Computed values

At the DFT-PBEsol level, zinc-blende InSb (uniaxially strained by -0.8% along [111]) shows a strain energy per atom of 0.395 meV per atom and a uniaxial stress (+ tensile, − compressive) of -0.493 GPa.
According to DFT (LDA), ordered Ge0.25Si0.75 (space group P3m1) (-2% (10-10) biaxial strain) has a c of 6.222 Å, a crystal density of 3.308 g/cc, an average nearest-neighbor distance of 2.327 Å, a min. Ge–1NN distance of 2.342 Å, a distance from germanium to the furthest atom in its first coordination sphere of 2.360 Å and a (10-10) out-of-plane strain of 1.076 %.
According to DFT-PBEsol, Si2GeO6 (space group C222) (uniaxially strained by -2% along [100]) (remark: doubtful) has a harmonic mean of the directional hole effective masses of 2.634 m0.
At the GFN1-xTB (tight binding) level, B2NP (space group R3m) (-0.8% (11-20) biaxial strain) shows a lowest q = 0 optical phonon frequency ν_opt (minus sign if imaginary) of 278.7 cm⁻¹.
According to PET-OMAD-S (machine-learned potential), GaVCGe (space group R3m) has a formation enthalpy of 0.3 eV per atom.
At the DFT-PBE level, Zn2As3I (space group C2/c) (uniaxially strained by -0.75% along [010]) shows a distance from arsenic to the furthest atom in its first coordination sphere of 2.561 Å and an avg. transverse strain εT of 0.211 %.
At the PET-OMat-S+D3(BJ) (machine-learned potential) level, beta-GaS (+1.6% (0001) biaxial strain, out-of-plane dimension fixed) shows a strain energy per atom of 4.837 meV per atom and a mean in-plane stress σ∥ (positive = tensile) of 2.184 GPa.
At the DFT-PBE level, Hf2W3N5 (space group R-3m) (lattice parameters set to Hf2Nb3N5 values) (remark: doubtful) shows a density of states within about 0.2 eV of the Fermi energy of 0.456 states/eV per atom.
According to rSCAN, HfNiSi (space group F-43m) (-2.25% (001) biaxial strain) (remark: without LO-TO splitting) has an ω_max(Γ) of 340 cm⁻¹.
According to DFT-PBE, ordered Cs0.5Rb0.5ScSe2 (space group C2/m) (uniaxially strained by -1.5% along [001]) has a lattice parameter a of 16.42 Å, a length of lattice vector b of 4.082 Å, a c of 6.928 Å, a crystal density of 4.503 g/cc, an average nearest-neighbor distance of 2.929 Å and a min. Se–1NN distance of 2.743 Å.
At the MACE-MPA-0 (machine-learned potential) level, NbTi3Si8 (space group Pmm2) shows a formation enthalpy of -0.5 eV per atom.
In experiments on unstrained In6WO12 (R-3), the volume is 12.19 Å³/atom (diffraction). At the DFT-PBEsol level, In6WO12 (space group R-3) (uniaxially strained by -1% along [1-100]) shows a volume of 12 Å^3/atom.
At the DFT-PBE level, TiWCo4 (space group F-43m) (+0.75% (111) biaxial strain) shows a density of states within about 0.2 eV of the Fermi energy of 1.607 states/eV per atom, a near-EF spin polarization of -17.13 %, a maximum local spin moment of 0.496 Bohr magnetons, a strain energy per atom of 1.739 meV per atom and a mean in-plane stress σ∥ (positive = tensile) of 3.311 GPa.
According to rev-vdW-DF2, GeSb2Se4 (space group R-3m) has a volume of 25 Å^3/atom.
According to TPSS, Si4GeSn3 (space group P2) has a density of states within about 0.2 eV of the Fermi energy of 0.028 states/eV per atom.
At the PBE+D3(BJ) level, TiMo3Se4Te4 (space group P3m1) (+1% (0001) biaxial strain) shows a (0001) out-of-plane strain of -0.514 %.
According to DFT-PBE, a freestanding sheet of MnNiP2S6 (uniaxial strain of -1% parallel to the shortest primitive vector) has an ionization energy of 5.3 eV.
According to DFT-r2SCAN, Hf2SiN4 (space group Fd-3m) (+1% (111) biaxial strain) has a strain energy per atom of 3.607 meV per atom and a mean in-plane stress σ∥ (positive = tensile) of 5.210 GPa.
At the PET-MAD-S 1.6 (machine-learned potential) level, Pt6GeSi2 (space group P31m) (at p = 8 GPa) shows a volume of 14 Å^3/atom.
At the PBE+U level, ordered Hf0.25Zr0.25Ti0.5O2 (space group Pm) shows an electron effective mass m* of 1.03 m0.
At the DFT (LDA) level, ordered TiTa0.5Nb0.5Se4 (space group C2/m) shows a formation enthalpy of -0.9 eV per atom.
At the rev-vdW-DF2 level, PtSnV2Se8 (space group P3m1) (-2% (0001) biaxial strain) shows a (0001) out-of-plane strain of 2.192 %.
As measured, Nb2O5 (high-temperature form, P2/m) has a formation enthalpy of -454 kcal/mol (298 K). According to MACE-MPA-0 (machine-learned potential), Nb2O5 (space group Cmmm) has a formation enthalpy of -2.7 eV per atom.
According to PBE+D3, CuPt-ordered In2PAs (space group R3m) has a volume of 28 Å^3/atom.